BeCdHgS3 (P3m1) | HSE06 | theoretical energy band gap 1.90 eV
InAgC4N4 (P-43m), at 1.5 GPa | LDA | theoretical energy band gap 3.99 eV
Si5C (P-6m2), -3% uniaxial strain along [1-100], other dimensions held | r2SCAN | min. optical phonon freq. at Γ (imag. as negative) 71.85 cm⁻¹
Zn3HgSe4 (P-43m) | PBEsol | direction-averaged lattice contribution to the thermal conductivity at 300 K 3.499 W m-1 K-1 | isotropic average of the lattice thermal conductivity tensor at 300 K in the absence of isotopic disorder 3.562 W m-1 K-1
Sn2Cr (P6222) | TASK (remark: not the ground state) | theoretical energy band gap 0.00 eV
NaSbTe2 (P4mm) | r2SCAN | theoretical lowest direct bandgap 0.211 eV; vs lab value: NaSbTe2 (alloy, Fm-3m): band gap 0.47 eV
NiAs-type aluminium phosphide (P63/mmc), at 2 GPa | TPSS | density of states within about 0.2 eV of the Fermi energy 0.127 states/eV per atom
SnCuY3S7 (P63), +2% biaxial strain in the (0001) plane | TASK | theoretical lowest direct bandgap 2.327 eV
Ru2Nb2CN (Pm) | HSE06 | density of states within about 0.2 eV of the Fermi energy 0.352 states/eV per atom
W2ZrS2Se4 (P-3m1) | rVV10 | density of states within about 0.2 eV of the Fermi energy 0.377 states/eV per atom | GH 28.67 GPa | E_Hill 70.40 GPa | C11 123.6 GPa | C12 20.03 GPa | C13 19.31 GPa
MgMoO4 (P21/c) | r2SCANh+SOC | theoretical lowest direct bandgap 5.816 eV; vs lab value: MgMoO4 (C2/m): optical gap 4.97 eV (the energy at which the edge's Urbach tails converge, from 100 to 500 K, by optical absorption, on a single crystal)
D03 GaFe3 | HSE06 | net magnetization 0.72 Bohr magnetons per atom